With GGA-PBEsol, we obtain for Ag2AuAl (P4/mmm) a volume of 16.3 Å³ per atom.

Calculations on CdMoO6Sr2 (#225) with GGA-PBEsol yield a volume of 13.7 Å³ per atom.

With GGA-PBEsol, we obtain for ordered InP0.875Sb0.125 (#115) a formation energy of -0.17 eV per atom.

Calculations on Ge2Ru (#64) with GGA-PBEsol yield a density of 8.547 g/cm³, a mean distance to the nearest neighbour of 2.514 Å, a lattice constant a of 11.64 Å, a lattice constant b of 5.703 Å, a lattice constant c of 5.766 Å and a mean distance from the Ru site to its 9 nearest neighbours of 2.578 Å.

With MACE-MPA-0 (machine-learned potential), we obtain for In7Te (#225) (-1.5% strain applied along the [110] axis) a volume of 28.3 Å³ per atom.

With HSE, we obtain for MoReS6Ti (#156) (remark: doubtful: it includes the strain energy of another functional's geometry) a formation energy of -0.84 eV per atom.

With GGA-PBEsol, we obtain for Ge4Ni6SiSn (#191) (remark: doubtful) a density of states within about 0.4 eV of the Fermi level of 0.572 states/eV per atom.

Calculations on C3CrTaW2 (#160) with PET-OMat-S (machine-learned potential) yield a bulk modulus of 296 GPa.

Calculations on PbBi2S4 (R-3m) (-3% biaxial strain in the (0001) plane) with GW (G₀W₀@r2SCAN) yield a theoretical smallest direct gap of 1.353 eV.

With MACE-MPA-0 (machine-learned potential), we obtain for K4NiPdSe4 (#12) a formation energy of -0.87 eV per atom.

With r2SCAN+D3(BJ), we obtain for NbW3S4Se4 (Imm2) (+2% uniaxial strain along [001]) a density of states within about 0.4 eV of the Fermi level of 0.283 states/eV per atom, an energy relative to the unstrained cell of 4.829 meV/atom and a uniaxial stress, positive in tension of 3.807 GPa.

With HSE, we obtain for BaO3Sr3 (#44) a formation energy of -2.19 eV per atom.

Calculations on AsSb (#11) with HSE12s (remark: doubtful: it includes the strain energy of another functional's geometry) yield an energy relative to the C2/m structure of 55.69 meV/atom.

As measured, Kr (Fm-3m) at ambient pressure has a band gap of 11.59 eV. With HSE06+D3, we obtain for krypton (Kr) (#194) (at 0.5 gigapascals) a theoretical smallest direct gap of 8.701 eV and a hole mass (harmonic mean over directions) of 2.208 m_e.

Calculations on NaNdO2 (#166) with GGA-PBEsol yield a formation energy of -2.69 eV per atom.

With GGA-PBEsol, we obtain for Al4HfSc (#216) a Poisson's ratio (Hill average) of 0.175, a longitudinal speed of sound in a polycrystal of 6.584 km/s, a transverse speed of sound in a polycrystal of 4.131 km/s and an elastic Debye temperature of 523.7 K.

With r²SCAN, we obtain for AuV (#166) a transverse speed of sound in a polycrystal of 1.839 km/s and an elastic Debye temperature of 248.6 K.

Calculations on Nb2Re2S5Te3 (#156) with rev-vdW-DF2 yield a volume of 20.4 Å³ per atom.

With GGA-PBEsol, we obtain for CuOSbTh (#129) a volume of 18.1 Å³ per atom.

With r2SCAN+D3(BJ), we obtain for C10H10Cl2HgN6O2 (#2) (remark: doubtful) an electron effective mass of 5.72 electron masses.

With r²SCAN, we obtain for Au2Sn (#225) a formation energy of 0.02 eV per atom.

With r²SCAN, we obtain for Pb2SnCdTe4 (R-3m) an electron effective mass of 0.13 electron masses.

With rev-vdW-DF2, we obtain for Pb2CdSSe2 (I4mm) a density of states within about 0.2 eV of the Fermi level of 0.076 states/eV per atom.

Calculations on PbTe2Zn (#123) with SOGGA (remark: without LO-TO splitting) yield a highest zone-center phonon of 132 cm⁻¹.